Computed values

[DFT-PBEsol] Al5C3N [P63mc], +3% biaxial strain in the (10-10) plane, other dimensions held: lowest Γ-point phonon frequency excluding acoustic modes (imaginary reported as negative) = 77.38 1/cm, relative permittivity εr (electronic contribution, averaged over directions) = 7.532, directionally averaged long-wavelength refractive index = 2.744
[DFT (r2SCAN)] tetragonal Ag2HgS4Sn [I-42m]: lowest Γ-point phonon frequency excluding acoustic modes (imaginary reported as negative) = 23.32 1/cm
[hybrid DFT (HSE06)] tetragonal AlPd2Y [P4/mmm]: lowest Γ-point phonon frequency excluding acoustic modes (imaginary reported as negative) = 84.51 1/cm
[DFT-PBEsol] monoclinic Ag3CuNi [Cm], under 4 GPa pressure: lowest Γ-point phonon frequency excluding acoustic modes (imaginary reported as negative) = 114.3 1/cm
[r²SCAN+rVV10] rhombohedral stannous selenide [R-3m]: lowest Γ-point phonon frequency excluding acoustic modes (imaginary reported as negative) = 58.84 1/cm
[DFT (r2SCAN)] trigonal AsGa2InSb2 [P3m1], -4.5% (10-10) biaxial strain, out-of-plane dimension fixed: lowest Γ-point phonon frequency excluding acoustic modes (imaginary reported as negative) = 26.60 1/cm
[HSE06+D3] trigonal HfS4Sn [P3m1]: lowest Γ-point phonon frequency excluding acoustic modes (imaginary reported as negative) = 16.72 1/cm
[rVV10] Zr2SnS6 [P-3m1]: lowest Γ-point phonon frequency excluding acoustic modes (imaginary reported as negative) = 24.10 1/cm
[BLYP] BaSrF2 [R-3m], +3% biaxial strain in the (0001) plane: lowest Γ-point phonon frequency excluding acoustic modes (imaginary reported as negative) = 63.15 1/cm
[DFT-PBEsol] Cs3AuO [Pm-3m]: lowest Γ-point phonon frequency excluding acoustic modes (imaginary reported as negative) = -46.32 1/cm
[DFT (LDA)] tetragonal As2Ga4SeSn [I-42m]: lowest Γ-point phonon frequency excluding acoustic modes (imaginary reported as negative) = 63.23 1/cm
[DFT-PBEsol] tetragonal Al4Ru5Ta [P4/mmm]: lowest Γ-point phonon frequency excluding acoustic modes (imaginary reported as negative) = 69.07 1/cm, ab-plane electron-phonon resistivity at 300 K = 10.07 μΩ·cm, phonon-limited resistivity along the c axis at 300 K = 31.17 μΩ·cm, electron-phonon coupling constant λ = 0.362, electronic MFP λe (T = 300 K) = 9.867 nm
[DFT (r2SCAN)] 27R-carborundum [R3m], ε_biax = -1.6% in the (0001) plane: lowest Γ-point phonon frequency excluding acoustic modes (imaginary reported as negative) = 103.2 1/cm, relative permittivity εr (electronic contribution, averaged over directions) = 6.559, directionally averaged long-wavelength refractive index = 2.561, ne − no = 0.072 [experimental value: unstrained SiC (F-43m): electronic permittivity 6.52; unstrained SiC (phase not stated): size of the birefringence 0.043 (visible); unstrained SiC (trigonal): refractive index 2.654 (293 K)]
[DFT-PBEsol] In2GaAsSb2 [P3m1], -0.75% biaxial strain in the (0001) plane: lowest Γ-point phonon frequency excluding acoustic modes (imaginary reported as negative) = 23.80 1/cm
[DFT-PBEsol] LiGaSe2 [P-4m2]: lowest Γ-point phonon frequency excluding acoustic modes (imaginary reported as negative) = 72.68 1/cm
[PET-MAD-S 1.6 (machine-learned potential)] Ca2BiSb2 [Immm], -1.2% biaxial strain in the (100) plane: lowest Γ-point phonon frequency excluding acoustic modes (imaginary reported as negative) = 55.14 1/cm